1. Rh4Al(110) slab (No. 87), 4.2 Å slab: EV93 theoretical Eg 0.00 eV
2. Fe4Co6AlGa (C2/m): OFR2 theoretical Eg 0.00 eV
3. Co5NiAl6 (No. 71): HISS theoretical Eg 0.00 eV
4. Pb3SeTe2(010) slab (No. 15), 13.4 Å slab: hybrid DFT (HSE06) theoretical Eg 1.39 eV
5. CaPtSi(001) slab (No. 198), 6.3 Å slab: hybrid DFT (HSE06) theoretical Eg 0.00 eV
6. CaBi2O4(010) slab (No. 43), 11.9 Å slab: HISS+SOC theoretical Eg 3.19 eV
7. ZrTa3Si4C8 (No. 1): DFT (r2SCAN) theoretical Eg 0.00 eV
8. CdZnSeTe(010) slab (No. 9), 12.9 Å slab: DFT (r2SCAN) theoretical Eg 1.82 eV
9. Ge4SSe3 (No. 11), two-dimensional (2D) nanosheet, layer count 1: sX-LDA theoretical Eg 1.64 eV; vs experiment: GeS0.25Se0.75 (alloy, Pnma): band gap 1.27 eV (nanostructure, diffuse reflectance)
10. Cd4Se3Te (No. 8): LAK theoretical Eg 1.10 eV
11. NiB (nickel monoboride) (No. 141), (110) surface, 6.2 Å slab: TM theoretical Eg 0.00 eV; vs experiment: bulk NiB (Cmcm): band gap 0 eV (metallic, no gap)
12. Zn5SeTe4(100) slab (No. 119), 4.2 Å slab: hybrid DFT (HSE06) theoretical Eg 2.85 eV
13. PtGe2 (platinum digermanide) (No. 58), (110) surface, 16.9 Å slab: hybrid DFT (HSE06) theoretical Eg 0.00 eV; vs experiment: bulk PtGe2 (Pnnm): band gap 0 eV (metallic, no gap)
14. ZnRe2O8 (zinc perrhenate) (No. 164): DFT (LDA) theoretical Eg 3.91 eV
15. Cu2CdGeS2Te2 (P1): hybrid DFT (HSE06) theoretical Eg 1.09 eV
16. Ti6In2O (P-3m1): hybrid DFT (HSE06) theoretical Eg 0.00 eV
17. NaO4I (C2/c), (001) surface, 5.9 Å film: revTPSS theoretical Eg 2.82 eV
18. Au8Ge(110) slab (No. 139), 6.2 Å slab: hybrid DFT (HSE06) theoretical Eg 0.00 eV
19. PtPdNi2 (R-3m), (11-20) surface, 8.0 Å film: hybrid DFT (HSE06) theoretical Eg 0.00 eV
20. CdSn4Te5 (No. 139): hybrid DFT (HSE06) theoretical Eg 0.00 eV
21. diindium pentatelluride(II), two-dimensional (2D) nanosheet, layer count 1: HSE12 theoretical Eg 1.96 eV
22. LaTi2Ga4 (No. 139): WC theoretical Eg 0.00 eV
23. Sn3S4Se2 (C2/m), sheet, 2 layers: HSE06@PBE theoretical Eg 1.63 eV
24. La4Co2Sn5 (C2/m): HSEsol theoretical Eg 0.00 eV